- Co2PtPdSi4 [Pm]: LDA average DOS within approximately ±0.2 eV of the Fermi level 0.271 states/eV per atom
- orthorhombic Hf2O6Zr [Immm, no. 71]: GGA-PBEsol ΔE_f -3.59 eV per atom
- 15R-SZn, at p = 3 GPa: PET-OMat-S+D3(BJ) (machine-learned potential) atomic volume 18.8 A^3/atom [experiment: SZn (15-layer polytype, R3m) at ambient pressure: volume 19.85 Å³/atom (diffraction)]
- tetragonal ordered Hf0.25Ti0.75S2 [P4/mmm, no. 123], at p = 5 GPa: GGA-PBEsol (remark: doubtful) average DOS within approximately ±0.4 eV of the Fermi level 0.665 states/eV per atom, spin polarisation near the Fermi level 32.14 %
- LuHf2NbO8 [Cmm2]: MACE-MPA-0 (machine-learned potential) G_Hill 89.34 GPa, Young's modulus (Voigt–Reuss–Hill average) 231.5 GPa, Poisson's ratio (Voigt–Reuss–Hill average) 0.296, longitudinal sound speed in the polycrystalline material 6.175 km/s, shear sound speed (polycrystalline) 3.326 km/s, Debye temperature Θ_D from the average sound velocity 471.3 K
- hexagonal ordered Si0.5Sn0.5 [P63/mmc, no. 194]: GGA-PBEsol average DOS within approximately ±0.2 eV of the Fermi level 0.522 states/eV per atom, mean carrier speed at the Fermi energy 10.55 10⁵ m/s, total energy with respect to the R3m structure 171.6 meV per atom
- monoclinic AsBaClMn [Cm, no. 8], +3.6% biaxial strain parallel to (001): vdW-DF-C09 maximum atom-resolved spin moment 4.216 Bohr magnetons, strain energy per atom 15.28 meV per atom, average in-plane stress (σ_xx + σ_yy)/2 (tensile > 0) 2.377 GPa
- WSeTe [P-3m1], -1% biaxial strain in the (0001) plane: r2SCAN+D3(BJ) calculated lowest direct bandgap 1.515 eV
- InP: GW (G₀W₀@LDA) calculated lowest direct bandgap 1.002 eV [experiment: band gap 1.35 eV (300 K)]
- tetragonal AgFSSr [P4/nmm, no. 129], -3.6% axial strain in the [001] direction: PBEsol+D3(BJ) atomic volume 17.2 A^3/atom
- Nb [Im-3m]: PET-OMAD-S (machine-learned potential) G_Hill 22.19 GPa, Young's modulus (Voigt–Reuss–Hill average) 63.39 GPa, elastic tensor component C11 196.3 GPa, elastic tensor component C12 123.0 GPa, elastic tensor component C44 15.66 GPa, Poisson's ratio (Voigt–Reuss–Hill average) 0.428 [experiment: shear modulus 37.2 GPa (293 K, isotropic aggregate), Young's modulus 104 GPa (bcc), C11 247 GPa (single crystal, 300 K), C12 135 GPa (bcc), C44 29 GPa (bcc), Poisson's ratio 0.397 (bcc)]
- MgCd2Te3 [P3m1], +2.4% uniaxial strain along [11-20], other dimensions held: HSE06@PBE calculated bandgap energy 1.68 eV
- NaI [Fm-3m], +1.2% biaxial strain in the (001) plane: GGA-PBEsol strain energy per atom 0.645 meV per atom, average in-plane stress (σ_xx + σ_yy)/2 (tensile > 0) 0.457 GPa
- tetragonal Pd2TiZn [P4/mmm, no. 123], +2% biaxial strain parallel to (001): PET-OMAD-S (machine-learned potential) atomic volume 14.9 A^3/atom
- Cd2SSe [R3m]: LDA ΔE_f -0.61 eV per atom
- orthorhombic Bi2GeSe2Te2 [Imm2, no. 44]: GGA-PBE (remark: doubtful: the gap is so narrow that the bands may be crossed or inverted) calculated bandgap energy 0.04 eV